| formula | symmetry | system | functional | remark | volume [Å^3/atom] | measured |
|---|---|---|---|---|---|---|
| ordered Si0.75Sn0.25 | P-4m2, tetragonal | - | PET-OMAD-S (machine-learned potential) | - | 23.2 | - |
| Mo2Al3 | I4/mmm, tetragonal | - | PBE | - | 15.5 | - |
| Ti2O3 | R-3m, rhombohedral | - | GFN1-xTB (tight binding) | doubtful: it relaxed to a cell whose proportions differ from the given one's by over 8% | 20.8 | Ti2O3 (R-3c): volume = 10.44 Å³/atom (diffraction) |
| ordered Sn0.2Ge0.1Si0.7 | R3m, rhombohedral | +3% biaxial strain in the (0001) plane | PBEsol | - | 24.0 | - |
| orthorhombic NaOH | - | at 3 GPa | PBE+D3 | - | 9.5 | NaOH (P21/m) at ambient pressure: volume = 10.98 Å³/atom (diffraction) |
| Sc3InAl2N6 | Cm | - | PBEsol | - | 10.5 | - |
| ordered SrZr0.5Hf0.5O3 | Amm2, orthorhombic | at 6 GPa | AM05 | - | 13.5 | - |
| Sn2CSi5 | Pm, monoclinic | - | PBE | - | 20.7 | - |